DFT results

Na2SnGeBr6 (R3) was studied in LDA, where its average volume per atom equals 29 A^3/atom.
In₅RuLa (P4/mmm) was studied in PBEsol+DMFT, where its largest local d moment surviving at long times in the paramagnet equals 0.104 μ_B, its max. instantaneous d moment equals 1.456 μ_B and its QP mass enhancement equals 1.084.
Within SevenNet-l3i5 (machine-learned potential), Al₂Pt₂Rh (P3̄m1) is found to have a B_0 of 189 GPa.
Within optB86b-vdW, TaIrPdNi (I-4m2) is found to have a density of electronic states g(E) within roughly 0.2 eV on either side of the Fermi level of 0.692 states/eV per atom and a mean Fermi velocity ⟨v_F⟩ of 3.226 10⁵ m/s.
Within MS1, GaAlAu₄Mg₂Ca₂ (C222) is found to have a formation energy from the elements of -0.7 eV atom⁻¹.
Within HSE06, rock-salt MgSe (Fm-3m) (at 1.5 GPa) is found to have a calculated band gap E_g of 2.7 eV. Measurements on MgSe (zinc blende, F-43m) at ambient pressure find a band gap of 4.05 eV (300 K).
Within PET-OMat-S (machine-learned potential), MgLiSeI (R3m) (remark: without LO-TO splitting) is found to have a highest Γ-point phonon frequency of 362 1/cm.
SnGe2C (R3m) was studied in HSE06, where its calculated band gap E_g equals 0.0 eV.
Cd2Sn3O8 (C2/m) was studied in r²SCAN, where its average high-frequency dielectric constant equals 3.967 and its directionally averaged long-wavelength refractive index equals 1.992.
Within PBEsol, Cu₆AuSi (P6̄m2) is found to have a formation energy from the elements of -0.1 eV atom⁻¹.
Within r²SCAN, Ga₃In₃Sb₂As₂P₂ (Cm) is found to have a maximum phonon frequency at Γ (simulation cell) of 335.2 1/cm and a ΔE_mix vs. Cm In₃Ga₃Sb₂P₄ and Cm In₃Ga₃Sb₂As₄ of -2.515 meV atom⁻¹.
PdZnIn4 (P4/mmm) was studied in PBEsol (remark: without LO-TO splitting), where its highest Γ-point phonon frequency equals 172 1/cm.
MoTa₄Ti (C2/m) (+1.5% uniaxial strain along [100]) was studied in GAM, where its density of electronic states g(E) within roughly 0.2 eV on either side of the Fermi level equals 1.284 states/eV per atom.
Mg₂Pb₃S₃Se₂ (R3m) was studied in HSE06, where its formation energy from the elements equals -0.9 eV atom⁻¹.
CuSrSF (P4/nmm) was studied in HSE06, where its calculated minimum direct band gap equals 2.826 eV. When it is measured, the band gap is 3.1 eV.
Sc3Y2GaN6 (P3m1) (on the lattice of Sc3In2GaN6) was studied in vdW-DF2, where its calculated minimum direct band gap equals 2.424 eV.
InN (F-43m) (-2.4% biaxial strain in the (001) plane) was studied in PBEsol, where its frequency of the lowest Γ-point optical mode (negative values denote imaginary frequencies) equals 453.7 1/cm, its average lattice thermal conductivity at 300 K equals 114.9 W/(m·K), its κ_L (⊥ c, 300 K) equals 110.3 W/(m·K), its c-axis κ_lat at 300 K equals 124.1 W/(m·K) and its average lattice thermal conductivity of the isotopically pure crystal at 300 K equals 116.1 W/(m·K). In the lab, unstrained InN (P63mc) shows a thermal conductivity of 1.2 W/(cm K) and a thermal conductivity of 120 W/(m K) (295 K).
Within PET-OMAD-S (machine-learned potential), W₂RuC₂N (Amm2) is found to have a frequency of the lowest Γ-point optical mode (negative values denote imaginary frequencies) of -35.15 1/cm.
ScIrCoIn (F-43m) was studied in HSE06, where its average volume per atom equals 16 A^3/atom.
TaNaOCl₄ (C2) (-2.4% biaxial strain in the (100) plane) was studied in PBEsol, where its calculated minimum direct band gap equals 2.652 eV.
SnSeTe (C2/m) (on the lattice of PtSeTe) was studied in BEEF-vdW, where its density of electronic states g(E) within roughly 0.2 eV on either side of the Fermi level equals 0.355 states/eV per atom.
AlCu₂Hf (Fm3̄m) (on the lattice of TiCu2Al) was studied in HSE06 (remark: without LO-TO splitting), where its highest Γ-point phonon frequency equals 306 1/cm.
AgBa₂ (R3̄m) was studied in r²SCAN, where its average volume per atom equals 52 A^3/atom.
CuAg₂Fe (P4/mmm) was studied in HSE06, where its formation energy from the elements equals 0.2 eV atom⁻¹.
MgCs₂H₄ (I4/mmm) was studied in PBEsol, where its formation energy from the elements equals -0.3 eV atom⁻¹.
Within PET-OMat-S (machine-learned potential), ZnCu₄Sc (F4̄3m) is found to have an average volume per atom of 14 A^3/atom.
Within RPA@r²SCAN, γ-LiBO₂ is found to have a formation energy from the elements of -2.6 eV atom⁻¹. When LiBO2 (P21/c) is measured, the formation enthalpy is -1019.2 kJ/mol (298.15 K).
Within PBEsol, L11 PtCu (R-3m) is found to have a ρλ figure of merit for basal-plane transport of 6.752 10⁻¹⁶ Ω m² and a ρλ along the c-axis of 14.90 10⁻¹⁶ Ω m².
Within r²SCAN, CdAg₂GeTe₂Se₂ (C2) (-1.5% biaxial strain in the (100) plane) is found to have a longest center-to-vertex distance in the Ag coordination polyhedron of 2.782 Å and a (100) out-of-plane strain of 2.058 %.
NaInGeO4 (I-4) was studied in SevenNet-l3i5 (machine-learned potential), where its shear modulus (VRH average) equals 17.37 GPa, its modulus of elasticity (Hill average) equals 45.82 GPa, its elastic tensor component C11 equals 58.80 GPa, its elastic tensor component C12 equals 30.46 GPa, its elastic tensor component C13 equals 36.75 GPa and its elastic tensor component C33 equals 54.26 GPa.
CoTa (Pm3̄m) was studied in mTASK (remark: not the ground state), where its density of electronic states g(E) within roughly 0.2 eV on either side of the Fermi level equals 0.248 states/eV per atom, its mean Fermi velocity ⟨v_F⟩ equals 4.955 10⁵ m/s, its spin polarization P close to the Fermi level equals 30.44 % and its highest spin magnetic moment among all atomic sites equals 1.807 μ_B.
InZnPS (R3m) was studied in PET-OMAD-S (machine-learned potential) (remark: without LO-TO splitting), where its highest Γ-point phonon frequency equals 339 1/cm.